Relaxed structures from a DFT study of Ru on Si's site in HfSiO4 (I41/amd)

They can include metastable forms and reference structures, such as a clean host or a free molecule. Learned potentials proposed many of the starting structures, and made any amorphous part.

A periodic cell (Hf16O64RuSi15, charge -2, atomic moments summing to 1.9 μB), relaxed in r2SCAN with forces of up to 0.10 eV/Å left:
96
Lattice="6.5812 -6.5812 5.9708 6.5812 6.5812 5.9708 -6.5812 -6.5812 5.9708" pbc="T T T"
O -1.202 -1.597 2.633
O 1.237 -1.62 2.687
Si -0.005 -1.631 3.729
O 1.348 1.272 3.679
Hf 3.29 1.617 3.815
O 3.377 -0.464 4.134
O 3.305 -2.885 4.176
O -0.012 -2.881 4.783
O -0.102 -0.486 4.876
Hf -0.006 -4.943 5.226
Si 3.288 -1.649 5.225
O 4.449 -5.045 5.573
O -4.497 -4.86 5.623
O -2.081 -4.934 5.658
O 2.055 -4.949 5.667
O 4.535 1.639 5.671
O 2.1 1.698 5.797
O 2.052 -1.633 6.275
O 4.473 -1.556 6.314
Hf 6.552 -1.651 6.636
Si -3.312 -4.942 6.732
Si 3.305 -4.943 6.721
Hf -0.02 -1.66 6.702
Hf 6.592 5.004 6.666
O 6.197 -3.59 6.768
Si 3.347 1.661 6.784
O 6.725 -6.21 6.856
O -0.004 -6.151 7.113
O -0.007 -3.732 7.115
O 6.572 0.44 7.137
O 6.59 2.875 7.146
O -3.295 -6.178 7.777
O 3.34 -6.139 7.818
O -3.323 -3.742 7.827
O 3.318 -3.7 7.761
O 3.333 0.436 7.849
O 3.376 2.885 7.846
Hf -3.292 -8.226 8.214
Hf 3.317 -8.201 8.209
Si 0.012 -4.942 8.208
Ru 6.805 -4.713 8.208
Hf 3.292 -1.648 8.207
Si 6.576 1.655 8.212
O -1.207 -8.187 8.573
O 1.241 -8.14 8.574
O -1.237 -1.715 8.59
O 1.212 -1.692 8.582
O 5.34 -1.651 8.642
O 7.777 -1.682 8.592
O -1.203 -4.948 9.283
O 1.231 -4.929 9.274
O 5.367 1.642 9.307
O 7.786 1.637 9.306
Si 0.018 -8.171 9.637
O 5.31 -4.791 9.565
Si -0.01 -1.693 9.651
Si 6.576 -1.667 9.688
Hf 9.858 1.623 9.721
Hf 3.288 1.657 9.727
Hf 3.362 -4.925 9.752
O 3.303 -9.426 10.11
O 3.292 -7.008 10.134
O 9.861 -2.877 10.129
O 3.252 -2.846 10.107
O 9.841 -0.461 10.097
O 3.269 -0.418 10.143
O 0.061 -9.417 10.625
O -0.029 -0.449 10.649
O -0.004 -6.984 10.751
O 0.004 -2.882 10.755
O 6.657 -2.851 10.799
O 6.583 -0.435 10.761
Hf -0.03 -11.518 11.176
Si 3.281 -8.227 11.198
Hf 6.582 -4.964 11.216
Hf 0.015 -4.922 11.195
Si 3.287 -1.65 11.196
Si 9.873 -1.657 11.193
O 2.056 -4.934 11.636
O 4.488 -4.964 11.742
O 4.477 -8.257 12.293
O 2.061 -8.238 12.264
O 2.091 -1.686 12.284
O 4.519 -1.67 12.25
O 8.672 -1.633 12.28
O 11.091 -1.646 12.258
Si 3.244 -4.946 12.74
Hf 6.595 -1.648 12.664
O 6.577 -6.175 13.133
O 6.583 -3.702 13.128
O 3.222 -6.174 13.801
O 3.243 -3.726 13.811
Hf 3.266 -8.253 14.183
Si 6.583 -4.936 14.181
O 5.343 -4.937 15.229
O 7.816 -4.938 15.235

A periodic cell (Hf16O64RuSi15, charge -2, atomic moments summing to 3.7 μB), relaxed in r2SCAN with forces of up to 0.15 eV/Å left:
96
Lattice="6.5812 -6.5812 5.9708 6.5812 6.5812 5.9708 -6.5812 -6.5812 5.9708" pbc="T T T"
O -1.216 -1.626 2.652
O 1.23 -1.616 2.682
O 1.38 1.241 3.65
Si -0.007 -1.644 3.731
Hf 3.321 1.623 3.824
O 3.378 -0.457 4.139
O 3.296 -2.877 4.168
O -0.008 -2.891 4.788
O -0.074 -0.503 4.884
Hf -0.015 -4.952 5.226
Si 3.29 -1.646 5.225
O 4.433 -5.017 5.565
O -4.507 -4.899 5.626
O -2.088 -4.941 5.647
O 2.045 -4.944 5.663
O 4.532 1.648 5.673
O 2.091 1.709 5.78
O 2.06 -1.642 6.282
O 4.479 -1.554 6.309
Hf 6.559 -1.618 6.627
Si -3.312 -4.945 6.731
Si 3.293 -4.946 6.719
Hf -0.013 -1.666 6.709
Hf 6.579 5.037 6.683
O 6.16 -3.557 6.796
Si 3.332 1.663 6.778
O 6.552 -6.19 6.918
O -0.008 -6.157 7.119
O -0.012 -3.736 7.121
O 6.569 0.451 7.128
O 6.587 2.882 7.145
O -3.275 -6.174 7.784
O 3.311 -6.154 7.798
O -3.278 -3.731 7.814
O 3.32 -3.707 7.766
O 3.32 0.433 7.837
O 3.358 2.88 7.848
Hf -3.293 -8.22 8.213
Hf 3.312 -8.207 8.208
Si 0.02 -4.947 8.212
Ru 6.993 -4.518 8.207
Hf 3.298 -1.65 8.207
Si 6.57 1.663 8.209
O -1.21 -8.199 8.585
O 1.236 -8.158 8.573
O -1.23 -1.697 8.599
O 1.22 -1.692 8.588
O 5.345 -1.63 8.636
O 7.788 -1.631 8.606
O -1.193 -4.95 9.292
O 1.238 -4.932 9.276
O 5.362 1.636 9.302
O 7.782 1.632 9.3
O 5.328 -4.97 9.503
Si 0.02 -8.186 9.643
Hf 3.392 -4.938 9.735
Si 0 -1.684 9.659
Si 6.574 -1.667 9.69
Hf 3.278 1.648 9.723
Hf 9.852 1.63 9.714
O 3.294 -9.439 10.12
O 3.276 -7.017 10.131
O 3.281 -2.856 10.113
O 9.858 -2.873 10.12
O 9.853 -0.454 10.103
O 3.271 -0.428 10.132
O 0.072 -9.427 10.641
O 0.004 -6.987 10.749
O -0.008 -0.441 10.666
O 0.003 -2.875 10.757
O 6.619 -2.862 10.793
O 6.576 -0.443 10.773
Hf -0.053 -11.536 11.193
Si 3.281 -8.232 11.198
Hf 6.565 -4.988 11.197
Hf 0.026 -4.91 11.195
Si 3.286 -1.652 11.196
Si 9.868 -1.656 11.193
O 2.063 -4.935 11.634
O 4.496 -4.944 11.725
O 2.066 -8.242 12.273
O 4.483 -8.246 12.288
O 2.081 -1.658 12.279
O 4.51 -1.667 12.261
O 11.083 -1.662 12.26
O 8.66 -1.643 12.27
Si 3.253 -4.937 12.732
Hf 6.587 -1.659 12.667
O 6.573 -6.178 13.127
O 6.572 -3.708 13.126
O 3.24 -6.167 13.792
O 3.244 -3.719 13.804
Hf 3.278 -8.241 14.184
Si 6.579 -4.94 14.181
O 5.341 -4.943 15.234
O 7.81 -4.947 15.236

A periodic cell (Hf16O64RuSi15), relaxed in r2SCAN with forces of up to 0.14 eV/Å left:
96
Lattice="6.5812 -6.5812 5.9708 6.5812 6.5812 5.9708 -6.5812 -6.5812 5.9708" pbc="T T T"
O -1.212 -1.611 2.647
O 1.212 -1.609 2.646
Si 0 -1.634 3.731
Hf 3.336 1.645 3.775
O 3.287 -2.858 4.145
O 3.308 -0.427 4.151
O 0 -2.865 4.796
O -0.001 -0.441 4.838
Hf 0.001 -4.938 5.226
Si 3.293 -1.644 5.224
O -4.499 -4.937 5.616
O 4.498 -4.936 5.615
O -2.073 -4.936 5.653
O 2.072 -4.937 5.655
O 2.092 1.644 5.717
O 4.528 1.645 5.657
O 2.079 -1.65 6.303
O 4.509 -1.63 6.298
Si -3.303 -4.938 6.719
Si 3.303 -4.937 6.72
Hf 0.001 -1.657 6.705
Hf 6.58 -1.6 6.676
Hf 6.58 4.894 6.677
Si 3.321 1.644 6.754
O 6.579 -6.222 6.899
O 6.581 -3.645 6.897
O 0 -6.15 7.117
O 0 -3.724 7.117
O 6.582 0.439 7.14
O 6.583 2.855 7.142
O -3.323 -6.149 7.804
O 3.325 -6.15 7.803
O -3.327 -3.726 7.804
O 3.327 -3.725 7.804
O 3.329 0.423 7.821
O 3.329 2.865 7.822
Hf -3.296 -8.221 8.211
Hf 3.297 -8.221 8.207
Si 0.001 -4.937 8.195
Ru 6.583 -4.931 8.21
Hf 3.297 -1.653 8.209
Si 6.581 1.646 8.225
O -1.22 -8.189 8.598
O 1.22 -8.188 8.599
O -1.221 -1.684 8.599
O 1.221 -1.684 8.6
O 5.37 -1.679 8.617
O 7.793 -1.68 8.615
O -1.208 -4.936 9.279
O 1.209 -4.936 9.28
O 5.368 1.644 9.304
O 7.794 1.644 9.303
O 5.294 -4.943 9.522
O 7.871 -4.945 9.522
Si 0 -8.196 9.668
Hf 3.248 -4.937 9.741
Si 0 -1.677 9.668
Si 6.582 -1.659 9.7
Hf 3.301 1.644 9.716
Hf 9.862 1.644 9.72
O 3.294 -9.439 10.116
O 3.274 -7.009 10.122
O 3.275 -2.865 10.122
O 9.887 -2.866 10.122
O 3.294 -0.435 10.118
O 9.869 -0.434 10.117
O 0 -9.425 10.704
O 0.001 -0.447 10.705
O 0 -6.99 10.765
O 0.001 -2.882 10.765
O 6.582 -2.856 10.802
O 6.581 -0.429 10.767
Hf -0.002 -11.518 11.114
Si 3.288 -8.226 11.196
Hf -0.001 -4.934 11.195
Si 3.289 -1.649 11.196
Si 9.874 -1.649 11.195
Hf 6.582 -4.938 11.277
O 2.054 -4.936 11.626
O 4.489 -4.937 11.687
O 2.072 -8.211 12.27
O 4.502 -8.231 12.276
O 2.072 -1.662 12.271
O 11.091 -1.663 12.269
O 4.503 -1.645 12.274
O 8.66 -1.644 12.273
Si 3.26 -4.937 12.723
Hf 6.583 -1.636 12.673
O 6.581 -6.163 13.122
O 6.581 -3.71 13.121
O 3.251 -6.157 13.792
O 3.252 -3.717 13.793
Hf 3.284 -8.235 14.184
Si 6.582 -4.936 14.181
O 5.354 -4.937 15.24
O 7.808 -4.936 15.241

A periodic cell (Hf16O64RuSi15, atomic moments summing to 1.9 μB), relaxed in r2SCAN:
96
Lattice="6.5812 -6.5812 5.9708 6.5812 6.5812 5.9708 -6.5812 -6.5812 5.9708" pbc="T T T"
O -1.21 -1.598 2.644
O 1.21 -1.598 2.644
Si 0 -1.626 3.731
Hf 3.328 1.645 3.778
O 3.287 -2.854 4.143
O 3.303 -0.424 4.155
O 0 -2.864 4.791
O -0.001 -0.444 4.849
Hf 0 -4.937 5.226
Si 3.293 -1.644 5.225
O -4.495 -4.936 5.603
O 4.494 -4.937 5.603
O -2.074 -4.936 5.658
O 2.073 -4.937 5.659
O 2.097 1.645 5.735
O 4.53 1.645 5.655
O 2.083 -1.651 6.306
O 4.513 -1.635 6.295
Si -3.311 -4.937 6.719
Si 3.31 -4.937 6.72
Hf 0.001 -1.661 6.702
Hf 6.581 -1.609 6.672
Hf 6.581 4.9 6.673
Si 3.331 1.645 6.76
O 6.583 -6.195 6.862
O 6.578 -3.675 6.86
O 0 -6.148 7.114
O 0 -3.725 7.115
O 6.582 0.434 7.142
O 6.582 2.857 7.144
O -3.337 -6.147 7.806
O 3.338 -6.147 7.806
O -3.339 -3.728 7.807
O 3.338 -3.727 7.806
O 3.343 0.421 7.824
O 3.343 2.867 7.826
Hf -3.298 -8.219 8.211
Hf 3.299 -8.219 8.209
Si 0.001 -4.937 8.195
Ru 6.582 -4.933 8.211
Hf 3.299 -1.654 8.21
Si 6.581 1.645 8.225
O -1.222 -8.175 8.595
O 1.223 -8.174 8.595
O -1.223 -1.698 8.596
O 1.223 -1.698 8.596
O 5.372 -1.693 8.614
O 7.791 -1.693 8.613
O -1.211 -4.937 9.277
O 1.212 -4.937 9.278
O 5.37 1.644 9.306
O 7.793 1.644 9.306
O 5.321 -4.939 9.559
O 7.842 -4.946 9.559
Si 0 -8.186 9.661
Hf 3.255 -4.937 9.746
Si 0 -1.686 9.661
Si 6.582 -1.666 9.701
Hf 3.305 1.644 9.718
Hf 9.858 1.644 9.721
O 3.295 -9.435 10.114
O 3.28 -7.005 10.126
O 3.28 -2.868 10.125
O 9.883 -2.869 10.125
O 3.295 -0.438 10.115
O 9.868 -0.438 10.115
O 0 -9.421 10.685
O 0.001 -0.452 10.687
O 0 -6.988 10.766
O 0 -2.885 10.766
O 6.582 -2.851 10.816
O 6.581 -0.429 10.762
Hf -0.001 -11.517 11.093
Si 3.288 -8.225 11.196
Hf -0.001 -4.936 11.195
Si 3.288 -1.649 11.196
Si 9.875 -1.649 11.195
Hf 6.582 -4.938 11.299
O 2.052 -4.936 11.625
O 4.484 -4.936 11.705
O 2.068 -8.216 12.266
O 4.499 -8.232 12.278
O 2.068 -1.658 12.267
O 11.095 -1.658 12.266
O 4.5 -1.643 12.277
O 8.664 -1.642 12.276
Si 3.25 -4.937 12.73
Hf 6.582 -1.632 12.672
O 6.581 -6.169 13.13
O 6.582 -3.704 13.13
O 3.238 -6.16 13.795
O 3.238 -3.715 13.797
Hf 3.283 -8.236 14.183
Si 6.582 -4.936 14.181
O 5.349 -4.937 15.231
O 7.813 -4.937 15.232

A periodic cell (Hf16O64RuSi15, charge +2, atomic moments summing to 1.8 μB), relaxed in r2SCAN with forces of up to 0.46 eV/Å left:
96
Lattice="6.5812 -6.5812 5.9708 6.5812 6.5812 5.9708 -6.5812 -6.5812 5.9708" pbc="T T T"
O -1.206 -1.617 2.639
O 1.207 -1.615 2.641
Si 0 -1.634 3.734
Hf 3.42 1.644 3.754
O 3.296 -2.86 4.146
O 3.302 -0.42 4.15
O 0 -2.85 4.809
O -0.003 -0.39 4.793
Hf -0.001 -4.936 5.223
Si 3.293 -1.643 5.225
O -2.088 -4.935 5.64
O 2.087 -4.938 5.639
O 4.528 1.646 5.649
O -4.549 -4.935 5.661
O 4.547 -4.938 5.658
O 2.087 1.646 5.656
O 2.076 -1.641 6.304
O 4.517 -1.637 6.301
Si -3.303 -4.937 6.717
Si 3.302 -4.937 6.715
Hf 0 -1.664 6.712
Hf 6.582 -1.516 6.695
Si 3.305 1.644 6.731
Hf 6.583 4.808 6.696
O 6.582 -6.219 7.012
O 6.576 -3.65 7.014
O 0 -6.152 7.115
O 0 -3.722 7.115
O 6.581 0.453 7.137
O 6.582 2.838 7.139
O -3.315 -6.145 7.808
O 3.318 -6.144 7.81
O -3.32 -3.73 7.812
O 3.318 -3.73 7.81
O 3.308 0.429 7.806
O 3.309 2.86 7.806
Hf -3.288 -8.231 8.21
Hf 3.288 -8.231 8.213
Si 0 -4.937 8.181
Ru 6.582 -4.934 8.212
Hf 3.287 -1.643 8.211
Si 6.582 1.645 8.239
O -1.216 -8.209 8.614
O 1.217 -8.208 8.614
O -1.216 -1.665 8.615
O 1.216 -1.665 8.614
O 5.374 -1.673 8.611
O 7.788 -1.674 8.61
O -1.191 -4.936 9.283
O 1.192 -4.937 9.282
O 5.366 1.644 9.304
O 7.796 1.643 9.305
O 7.869 -4.955 9.406
O 5.295 -4.936 9.406
Si 0 -8.213 9.688
Hf 3.161 -4.936 9.728
Si 0 -1.66 9.689
Si 6.581 -1.659 9.704
Hf 3.308 1.645 9.709
Hf 9.854 1.646 9.705
O 3.287 -9.442 10.116
O 3.282 -7 10.121
O 3.282 -2.872 10.12
O 9.88 -2.872 10.12
O 3.286 -0.431 10.117
O 9.877 -0.432 10.116
O 0 -9.431 10.764
O -0.001 -6.991 10.771
O -0.001 -2.882 10.771
O 6.585 -2.907 10.757
O -0.001 -0.442 10.765
O 6.582 -0.445 10.782
Hf 0.001 -11.518 11.042
Si 3.289 -8.225 11.195
Hf 0.003 -4.936 11.197
Si 3.288 -1.649 11.195
Si 9.875 -1.649 11.196
Hf 6.58 -4.939 11.352
O 2.055 -4.936 11.62
O 4.496 -4.937 11.628
O 2.064 -8.219 12.269
O 4.506 -8.224 12.275
O 2.065 -1.655 12.271
O 4.506 -1.653 12.274
O 8.658 -1.651 12.276
O 11.098 -1.655 12.271
Si 3.277 -4.937 12.703
Hf 6.581 -1.63 12.685
O 6.582 -6.158 13.118
O 6.583 -3.716 13.117
O 3.272 -6.154 13.776
O 3.272 -3.72 13.777
Hf 3.294 -8.223 14.177
Si 6.581 -4.936 14.182
O 5.36 -4.936 15.246
O 7.802 -4.936 15.246

A periodic cell (Hf16O64RuSi15, charge +4), relaxed in r2SCAN with forces of up to 0.14 eV/Å left:
96
Lattice="6.5812 -6.5812 5.9708 6.5812 6.5812 5.9708 -6.5812 -6.5812 5.9708" pbc="T T T"
O 0.457 0.303 1.173
O -1.21 -1.569 2.617
O 1.207 -1.675 2.652
Si -0.018 -1.629 3.729
Hf 3.337 1.648 3.738
O 3.325 -2.881 4.118
O 3.261 -0.43 4.135
O -0.011 -2.848 4.803
O -0.028 -0.369 4.771
Hf 0.011 -4.936 5.233
Si 3.275 -1.663 5.209
O -4.481 -4.932 5.576
O 2.367 -4.932 5.563
O 2.04 1.647 5.643
O 4.475 1.648 5.61
O -2.044 -4.936 5.66
O 4.496 -1.677 6.294
O 2.053 -1.64 6.287
O 5.003 -4.932 6.357
Si -3.285 -4.933 6.697
Hf -0.011 -1.667 6.717
Hf 6.556 -1.495 6.689
Si 3.27 1.646 6.71
Hf 6.556 4.788 6.692
Si 3.398 -4.932 6.808
O 0.034 -6.144 7.098
O 0.035 -3.729 7.098
O 6.531 0.458 7.127
O 6.532 2.835 7.128
O 7.038 -3.581 7.154
O 3.182 -6.157 7.848
O -3.374 -6.137 7.794
O -3.37 -3.728 7.794
O 3.301 0.431 7.785
O 3.302 2.861 7.786
O 3.193 -3.714 7.857
Ru 6.475 -4.932 8.053
Hf -3.289 -8.23 8.198
Hf 3.263 -8.234 8.21
Si -0.043 -4.936 8.174
Hf 3.263 -1.637 8.211
Si 6.54 1.646 8.227
O -1.23 -8.198 8.615
O 1.192 -8.247 8.62
O -1.23 -1.673 8.615
O 5.37 -1.726 8.586
O 1.193 -1.626 8.622
O 7.788 -1.612 8.623
O 5.165 -5.011 9.149
O -1.27 -4.935 9.237
O 1.106 -4.936 9.317
O 7.704 -4.937 9.338
O 5.36 1.644 9.32
O 7.763 1.644 9.289
Hf 9.784 1.648 9.574
Si -0.021 -8.227 9.698
Hf 3.067 -4.931 9.727
Si 6.562 -1.665 9.699
Si -0.02 -1.646 9.698
Hf 3.323 1.647 9.667
O 3.291 -9.445 10.102
O 3.259 -7.002 10.124
O 3.262 -2.866 10.127
O 9.844 -2.856 10.105
O 3.291 -0.424 10.102
O 9.907 -0.405 10.09
O 6.548 -2.934 10.73
O -0.022 -9.45 10.791
O -0.033 -7 10.773
O -0.033 -2.871 10.774
O -0.024 -0.421 10.789
O 6.57 -0.449 10.775
Hf 0.118 -11.518 11.016
Si 3.277 -8.231 11.188
Hf -0.066 -4.935 11.176
Si 3.278 -1.637 11.189
Si 9.857 -1.624 11.18
Hf 6.559 -4.94 11.35
O 4.464 -4.934 11.541
O 2.001 -4.934 11.61
O 2.048 -8.211 12.261
O 4.494 -8.243 12.271
O 2.048 -1.655 12.262
O 8.634 -1.652 12.257
O 4.494 -1.626 12.273
O 11.077 -1.61 12.266
Si 3.259 -4.934 12.636
Hf 6.57 -1.625 12.688
O 6.499 -6.151 13.121
O 6.498 -3.721 13.118
O 3.267 -6.145 13.722
O 3.265 -3.723 13.722
Hf 3.293 -8.219 14.168
Si 6.511 -4.935 14.19
O 7.782 -4.936 15.198
O 5.335 -4.934 15.334

A periodic cell (Hf16O64RuSi15, charge -4), relaxed in r2SCAN with forces of up to 0.29 eV/Å left:
96
Lattice="6.5812 -6.5812 5.9708 6.5812 6.5812 5.9708 -6.5812 -6.5812 5.9708" pbc="T T T"
O -1.206 -1.586 2.642
O 1.229 -1.617 2.642
Hf 3.412 1.644 3.541
Si 0.009 -1.608 3.717
O 3.281 -2.853 4.145
O 3.341 -0.434 4.1
O -0.013 -2.856 4.774
O 0.005 -0.457 4.858
Hf -0.148 -4.936 5.23
Si 3.298 -1.62 5.199
O -4.519 -4.93 5.449
O -2.144 -4.937 5.588
O 2.033 -4.935 5.646
O 4.442 -4.935 5.582
O 4.359 1.645 5.603
O 2.083 -1.601 6.279
O 4.509 -1.628 6.275
O 1.76 1.67 6.33
Si 3.274 -4.935 6.7
Hf 6.576 -1.732 6.665
Hf -0.009 -1.637 6.692
Hf 6.577 5.025 6.665
Si 3.252 1.65 6.804
O 6.552 -6.185 6.885
Si -3.765 -4.934 6.918
O 6.546 -3.682 6.885
O 0.015 -6.154 7.113
O 0.011 -3.717 7.112
O 6.542 0.425 7.122
O 6.54 2.869 7.124
O -2.996 -6.222 7.697
O -2.993 -3.648 7.697
O 3.326 -6.166 7.756
O 3.325 -3.703 7.755
O 3.444 0.405 7.848
O 3.461 2.888 7.854
Hf -3.269 -8.2 8.193
Hf 3.317 -8.23 8.2
Si 0.089 -4.935 8.194
Ru 7.418 -4.933 8.225
Hf 3.315 -1.64 8.199
Si 6.58 1.646 8.191
O -1.209 -8.167 8.591
O 1.232 -8.201 8.577
O -1.211 -1.699 8.594
O 1.23 -1.677 8.575
O 5.373 -1.698 8.615
O 7.809 -1.674 8.611
O 1.309 -4.933 9.243
O -1.084 -4.937 9.317
O 5.391 1.641 9.293
O 7.798 1.648 9.26
O 5.395 -4.933 9.462
Si 0.012 -8.182 9.65
Hf 3.479 -4.935 9.689
Si 0.013 -1.688 9.65
Si 6.591 -1.681 9.687
Hf 3.327 1.647 9.75
Hf 9.843 1.644 9.721
O 8.105 -4.959 10.008
O 3.3 -9.406 10.099
O 3.273 -7.001 10.102
O 3.277 -2.869 10.103
O 9.913 -2.861 10.072
O 3.293 -0.463 10.098
O 9.86 -0.44 10.116
O -0.015 -9.417 10.663
O 0.023 -6.99 10.75
O -0.004 -0.452 10.663
O 6.573 -0.436 10.747
O 0.02 -2.879 10.751
O 6.592 -2.835 10.826
Hf -0.042 -11.515 11.187
Si 3.295 -8.208 11.181
Hf -0.017 -4.935 11.205
Si 3.295 -1.661 11.181
Si 9.878 -1.672 11.171
Hf 6.521 -4.936 11.261
O 1.99 -4.932 11.663
O 4.416 -4.942 11.674
O 4.514 -8.162 12.242
O 4.516 -1.704 12.238
O 11.092 -1.66 12.242
O 2.085 -8.241 12.26
O 8.666 -1.69 12.254
O 2.086 -1.632 12.261
Si 3.203 -4.936 12.723
Hf 6.574 -1.654 12.664
O 6.37 -6.203 13.163
O 6.352 -3.667 13.163
O 3.236 -6.16 13.789
O 3.243 -3.712 13.788
Hf 3.31 -8.253 14.165
Si 6.546 -4.934 14.165
O 7.806 -4.928 15.167
O 5.331 -4.94 15.267

A periodic cell (Hf16O64RuSi15, charge -4, atomic moments summing to 1.9 μB), relaxed in r2SCAN with forces of up to 0.22 eV/Å left:
96
Lattice="6.5812 -6.5812 5.9708 6.5812 6.5812 5.9708 -6.5812 -6.5812 5.9708" pbc="T T T"
O -1.209 -1.605 2.644
O 1.233 -1.594 2.651
Hf 3.409 1.646 3.543
Si 0.005 -1.615 3.717
O 3.28 -2.854 4.145
O 3.352 -0.437 4.092
O -0.008 -2.861 4.775
O -0.011 -0.461 4.855
Hf -0.146 -4.937 5.234
Si 3.296 -1.618 5.195
O -4.528 -4.933 5.458
O -2.154 -4.935 5.596
O 2.032 -4.937 5.646
O 4.441 -4.936 5.582
O 4.352 1.647 5.604
O 2.08 -1.595 6.273
O 4.505 -1.619 6.271
O 1.753 1.665 6.364
Hf 6.574 -1.722 6.647
Si 3.273 -4.936 6.7
Hf -0.009 -1.637 6.691
Hf 6.575 5.02 6.65
Si 3.251 1.65 6.81
O 6.522 -6.218 6.888
Si -3.727 -4.927 6.901
O 6.522 -3.649 6.881
O 0.011 -6.153 7.112
O 0.011 -3.719 7.112
O 6.536 0.427 7.124
O 6.535 2.866 7.126
O -3.002 -6.224 7.697
O -2.983 -3.642 7.696
O 3.328 -6.167 7.754
O 3.326 -3.702 7.752
O 3.45 0.407 7.855
O 3.461 2.886 7.861
Hf -3.267 -8.205 8.192
Hf 3.32 -8.231 8.197
Si 0.09 -4.936 8.196
Ru 7.46 -4.909 8.242
Hf 3.319 -1.639 8.197
Si 6.573 1.646 8.194
O -1.207 -8.165 8.586
O 1.234 -8.193 8.57
O -1.208 -1.702 8.59
O 1.234 -1.681 8.569
O 5.372 -1.684 8.616
O 7.813 -1.691 8.616
O 1.311 -4.935 9.244
O -1.084 -4.938 9.317
O 5.387 1.642 9.302
O 7.794 1.646 9.26
O 5.406 -4.931 9.457
Si 0.016 -8.181 9.642
Si 0.017 -1.689 9.643
Hf 3.49 -4.935 9.685
Si 6.589 -1.678 9.686
Hf 9.841 1.644 9.72
Hf 3.318 1.647 9.75
O 3.292 -9.408 10.103
O 3.279 -7.001 10.099
O 8.125 -4.981 10.062
O 3.28 -2.869 10.1
O 9.914 -2.859 10.066
O 3.288 -0.461 10.101
O 9.86 -0.439 10.116
O -0.006 -9.42 10.647
O 0.003 -0.45 10.649
O 0.023 -6.99 10.745
O 0.022 -2.88 10.745
O 6.575 -0.434 10.747
O 6.587 -2.836 10.821
Hf -0.053 -11.518 11.187
Si 3.296 -8.205 11.18
Hf -0.017 -4.934 11.205
Si 3.295 -1.663 11.18
Si 9.875 -1.674 11.167
Hf 6.529 -4.937 11.266
O 1.986 -4.934 11.665
O 4.414 -4.94 11.672
O 4.514 -8.164 12.24
O 4.517 -1.703 12.237
O 8.663 -1.692 12.249
O 11.087 -1.671 12.239
O 2.087 -8.232 12.259
O 2.087 -1.639 12.261
Si 3.203 -4.936 12.721
Hf 6.574 -1.655 12.661
O 6.363 -6.205 13.167
O 6.35 -3.665 13.168
O 3.236 -6.159 13.789
O 3.24 -3.713 13.789
Hf 3.314 -8.247 14.164
Si 6.546 -4.934 14.166
O 7.8 -4.931 15.177
O 5.329 -4.939 15.269

A periodic cell (Hf16O64RuSi15, charge -3, atomic moments summing to 1 μB), relaxed in r2SCAN with forces of up to 0.21 eV/Å left:
96
Lattice="6.5812 -6.5812 5.9708 6.5812 6.5812 5.9708 -6.5812 -6.5812 5.9708" pbc="T T T"
O -1.202 -1.613 2.652
O 1.241 -1.638 2.677
Si 0.009 -1.64 3.73
Hf 3.318 1.612 3.815
O 3.291 -0.467 4.124
O 3.336 -2.891 4.204
O -0.012 -2.872 4.795
O -0.009 -0.463 4.84
Hf 0.007 -4.94 5.214
Si 3.275 -1.639 5.238
O 4.383 -5.262 5.517
O -4.448 -4.967 5.599
O -2.048 -4.949 5.652
O 2.044 -4.919 5.667
O 2.102 1.618 5.75
O 4.54 1.618 5.681
O 2.04 -1.654 6.29
O 4.441 -1.439 6.323
Si -3.279 -4.968 6.725
Si 3.315 -4.954 6.71
O 5.631 -3.597 6.666
Hf 6.521 -1.804 6.672
Hf -0.006 -1.633 6.723
Hf 6.593 5.099 6.72
Si 3.332 1.642 6.771
O 0.005 -6.15 7.115
O 6.64 -6.096 7.054
O -0.003 -3.716 7.137
O 6.587 2.882 7.141
O 6.615 0.41 7.155
O -3.251 -6.186 7.792
O 3.321 -6.147 7.818
O -3.255 -3.739 7.792
O 3.244 -3.709 7.765
O 3.351 2.886 7.815
Ru 7.052 -4.182 7.943
O 3.304 0.44 7.861
Hf -3.276 -8.234 8.224
Hf 3.319 -8.206 8.211
Si 0.033 -4.938 8.217
Hf 3.282 -1.646 8.209
Si 6.581 1.648 8.196
O -1.189 -8.232 8.625
O 1.251 -8.148 8.579
O 7.742 -1.975 8.616
O -1.233 -1.662 8.624
O 1.207 -1.65 8.618
O 5.316 -1.612 8.657
O -1.187 -4.946 9.287
O 1.244 -4.942 9.287
O 5.37 1.643 9.296
O 7.791 1.66 9.298
O 5.357 -4.864 9.44
O 7.96 -4.976 9.51
Si 0.057 -8.189 9.679
Hf 3.428 -4.928 9.718
Si -0.008 -1.665 9.702
Si 6.54 -1.701 9.704
Hf 3.274 1.643 9.72
Hf 9.867 1.603 9.711
O 9.737 -0.505 10.049
O 3.301 -9.433 10.124
O 3.307 -7.014 10.133
O 3.281 -2.854 10.125
O 9.937 -2.891 10.142
O 3.288 -0.434 10.135
O 0.2 -9.424 10.689
O -0.014 -0.439 10.746
O 6.636 -0.438 10.73
O 0.005 -6.987 10.753
O 0.007 -2.878 10.767
O 6.549 -2.839 10.851
Hf 6.587 -4.951 11.106
Si 3.287 -8.224 11.208
Hf 0.04 -4.937 11.212
Si 9.875 -1.661 11.189
Si 3.292 -1.648 11.205
Hf -0.05 -11.493 11.319
O 2.08 -4.932 11.633
O 4.517 -4.952 11.705
O 2.097 -8.212 12.306
O 4.51 -8.239 12.283
O 8.67 -1.66 12.272
O 2.089 -1.646 12.291
O 4.516 -1.646 12.277
O 11.09 -1.605 12.263
Si 3.275 -4.943 12.72
Hf 6.598 -1.663 12.689
O 6.569 -6.172 13.127
O 6.611 -3.697 13.134
O 3.251 -6.173 13.787
O 3.264 -3.718 13.791
Hf 3.287 -8.264 14.175
Si 6.586 -4.934 14.188
O 7.825 -4.95 15.23
O 5.331 -4.91 15.216
